[PBE+D3(BJ)] VMoSe4 (No. 187), using the NbMoSe4 cell parameters: density of states within about 0.2 eV of the Fermi level = 0.235 states/eV per atom, spin polarisation near the Fermi level = -41.98 %, largest spin moment on one atom = 0.892 μB
[DFT-PBEsol] InAl2N3 (No. 156), (0001) biaxial strain, ε_∥ = -4.5%, ε_⊥ = 0 (remark: doubtful): static dielectric constant = 9.3
[DFT (r2SCAN)] SnGe9 (No. 160) (remark: doubtful: the k-mesh, or the interpolation on it, may be too coarse): density of states within about 0.2 eV of the Fermi level = 0.021 states/eV per atom
[DFT-PBEsol] MnFeSeTe (No. 25): computed band gap = 0.00 eV
[RPBE] SrPbSn2O6 (No. 121), -2% axial strain in the [001] direction: computed band gap = 1.34 eV
[DFT-PBEsol] Fe3Co2Pd (No. 123): volume = 11.7 Å³/atom
[DFT-PBE] orthorhombic barium indium oxide: volume = 17.7 Å³/atom; vs experiment: volume 16.97 Å³/atom (diffraction)
[MACE-MPA-0 (machine-learned potential)] MnFePtNi9 (No. 99), -1.6% (110) biaxial strain: volume = 11.4 Å³/atom
[DFT-PBEsol] Si2As2O (No. 36): lattice constant a = 10.40 Å, lattice constant b = 6.312 Å, lattice constant c = 6.017 Å, density = 3.734 g/cm³, mean distance to the nearest neighbour = 1.944 Å, shortest distance from O to its first shell of neighbours = 1.674 Å
[DFT-PBEsol] TiBi2AlO6 (R3): lattice constant a = 5.516 Å, lattice constant c = 13.21 Å, density = 8.428 g/cm³, mean distance to the nearest neighbour = 2.007 Å, shortest distance from Bi to its first shell of neighbours = 2.356 Å, longest distance from Bi to its first shell of neighbours = 2.496 Å
[DFT-PBEsol] B2NP (No. 156): lattice constant a = 2.876 Å, lattice constant c = 4.853 Å, density = 3.182 g/cm³, mean distance to the nearest neighbour = 1.689 Å
[GW (G₀W₀@LDA)] zinc-blende InP (F-43m), -1% uniaxial strain along [110]: computed band gap = 0.98 eV; vs experiment: unstrained InP (cubic (-43m), F-43m): band gap 1.35 eV
[SevenNet-l3i5+D3(BJ) (machine-learned potential)] ScYTa2O8 (No. 5): bulk modulus = 159 GPa
[DFT-PBEsol] FeCoTe2, freestanding sheet, under an in-plane biaxial strain of +2.25% (remark: doubtful): density of states within about 0.2 eV of the Fermi level = 0.574 states/eV per atom, energy relative to the unstrained cell = 6.937 meV/atom, mean in-plane stress, positive in tension = 1.312 N/m
[Stillinger-Weber (force field)] HgZn7S6Se2 (No. 8): lowest optical phonon at the zone centre (negative if imaginary) = 53.59 cm⁻¹
[DFT-PBE] Pb3SnTi2O9 (P4/mmm) (remark: doubtful): hole mass (harmonic mean over directions) = 0.505 m_e